Calculated properties

Li<sub>2</sub>TiO<sub>3</sub> (lithium metatitanate) (space group C2/c, No. 15), under biaxial strain of -0.8% in the (001) plane by DFT-PBE => calculated band gap 2.47 eV
GaAl7P8 (space group Pm), +2% uniaxial strain along [010], other dimensions held by LAK => hole mass (harmonic mean over directions) 0.477 m_e
Fe<sub>2</sub>Co<sub>3</sub>Pd<sub>3</sub> (space group P4mm, No. 99) by DFT-PBEsol => density of states within about 0.2 eV of the Fermi level 0.764 states/eV per atom, spin polarisation near the Fermi level -60.22 %, largest spin moment on one atom 2.974 μB
LiBGeO4 (space group I-4), +2.4% biaxial strain in the (001) plane by HSE06@PBE => calculated band gap 6.57 eV
GeFe<sub>2</sub>O<sub>4</sub> (space group Fd-3m, No. 227) by DFT (r2SCAN) => density of states within about 0.4 eV of the Fermi level 0.356 states/eV per atom, spin polarisation near the Fermi level -98.52 %, largest spin moment on one atom 3.463 μB; vs experiment: ordered moment 4.05 μB (for Fe, the largest amplitude of a modulated moment, at 1.8 K, by neutron diffraction, on a powder)
InGaP<sub>2</sub> (space group Cm, No. 8), under biaxial strain of +1% in the (001) plane by PBE0@PBE => calculated band gap 2.34 eV; vs experiment: unstrained InGaP2 (alloy, F-43m): band gap 1.9 eV (295 K)
ZrV<sub>3</sub>Si<sub>4</sub> (space group Pm, No. 6), in the unit cell of ZrTi<sub>3</sub>Si<sub>4</sub> by revTPSS => density of states within about 0.2 eV of the Fermi level 0.841 states/eV per atom
Sn<sub>5</sub>C<sub>3</sub> (space group P-43m, No. 215) by BLYP => lowest optical phonon at the zone centre (negative if imaginary) 64.83 cm⁻¹
CdZnSe2 (space group P3m1), +1% uniaxial strain along [0001] by DFT-PBEsol => volume 25.3 Å³ per atom
Ta<sub>4</sub>Ru<sub>2</sub>N<sub>3</sub> (space group C2/m, No. 12) by DFT (r2SCAN) => volume 12.8 Å³ per atom
Zr<sub>2</sub>CrB<sub>2</sub> (space group P4/mbm, No. 127), +3% biaxial (001) strain at constant perpendicular cell length by PET-OMat-S (machine-learned potential) (remark: not the ground state) => energy relative to the unstrained cell 27.73 meV/atom, mean in-plane stress, positive in tension 10.45 GPa
Sr<sub>2</sub>TiPbO<sub>6</sub> (space group P4/mmm, No. 123) by DFT-PBE => shear modulus (Hill average) 75.70 GPa, Young's modulus (Hill average) 190.9 GPa, elastic constant C11 253.1 GPa, elastic constant C12 76.05 GPa, elastic constant C13 72.16 GPa, elastic constant C33 251.3 GPa
CuTaO<sub>3</sub> (space group R-3c, No. 167) by DFT-PBEsol => electron effective mass 0.57 electron masses
HfSnSe<sub>4</sub> (space group I4<sub>1</sub>/a, No. 88) by PET-OMAD-S (machine-learned potential) => volume 23.8 Å³ per atom
HfTi<sub>2</sub>VO<sub>8</sub> (space group Pm, No. 6) by r²SCAN+D3(BJ)-ATM => largest spin moment on one atom 0.783 μB
TiSiO<sub>4</sub> (titanium orthosilicate) (space group F-43m, No. 216) by DFT-PBEsol => bulk modulus 117 GPa